{"formula": "diiron trisulfide", "sg": "R-3c", "xc": "DFT-PBEsol", "lattice constant a [Å]": 5.763, "lattice constant c [Å]": 13.71, "density [g/cm³]": 5.252, "mean distance to the nearest neighbour [Å]": 2.211, "shortest distance from S to its first shell of neighbours [Å]": 2.211, "longest distance from S to its first shell of neighbours [Å]": 2.234, "observed": "Fe2S3 (phase not stated): density = 4.3 g/cm³ (given as specific gravity)"}
{"formula": "TaW2Mo2", "sg": "Fmm2", "xc": "DFT-PBE", "lattice constant a [Å]": 3.195, "lattice constant b [Å]": 4.541, "lattice constant c [Å]": 22.56, "density [g/cm³]": 15.03, "mean distance to the nearest neighbour [Å]": 2.740, "shortest distance from W to its first shell of neighbours [Å]": 2.739}
{"formula": "zinc metasilicate", "sg": "Ibam", "case": "starting from the Ibam structure", "xc": "DFT-PBE", "lattice constant a [Å]": 9.453, "lattice constant b [Å]": 11.01, "lattice constant c [Å]": 5.526, "density [g/cm³]": 3.268, "mean distance to the nearest neighbour [Å]": 1.700, "shortest distance from Zn to another atom [Å]": 1.959, "observed": "ZnSiO3 (ilmenite, R-3): density = 5.253 g/cm³ (X-ray density, powder X-ray diffraction)"}
{"formula": "VZn3", "sg": "Pm-3m", "xc": "DFT-PBE", "lattice constant a [Å]": 3.818, "density [g/cm³]": 7.373, "mean distance to the nearest neighbour [Å]": 2.700, "observed": "a = 3.848 Å (diffraction)"}
{"formula": "iron triantimonide", "sg": "Im-3", "xc": "DFT-PBE", "lattice constant a [Å]": 9.183, "density [g/cm³]": 7.224, "mean distance to the nearest neighbour [Å]": 2.553, "shortest distance from Sb to its first shell of neighbours [Å]": 2.553, "longest distance from Sb to its first shell of neighbours [Å]": 2.553, "observed": "a = 9.212 Å (skutterudite)"}
{"formula": "skutterudite cobalt triarsenide", "xc": "DFT-r2SCAN", "lattice constant a [Å]": 8.196, "density [g/cm³]": 6.845, "mean distance to the nearest neighbour [Å]": 2.329, "shortest distance from As to its first shell of neighbours [Å]": 2.329, "longest distance from As to its first shell of neighbours [Å]": 2.597, "observed": "a = 8.204 Å, density = 6.821 g/cm³ (skutterudite, calculated from X-ray cell)"}
{"formula": "GaAlO3", "sg": "Cm", "case": "at 20 GPa", "xc": "DFT-PBE", "lattice constant a [Å]": 10.60, "lattice constant b [Å]": 2.878, "lattice constant c [Å]": 6.074, "density [g/cm³]": 5.376, "mean distance to the nearest neighbour [Å]": 1.820, "shortest distance from Ga to its first shell of neighbours [Å]": 1.816}
{"formula": "CdZn5O6", "sg": "Cm", "case": "(010) plane strained biaxially by -4.5%", "xc": "DFT-PBE", "lattice constant a [Å]": 11.70, "lattice constant b [Å]": 3.507, "lattice constant c [Å]": 7.565, "density [g/cm³]": 5.920, "mean distance to the nearest neighbour [Å]": 1.993, "shortest distance from O to its first shell of neighbours [Å]": 1.955}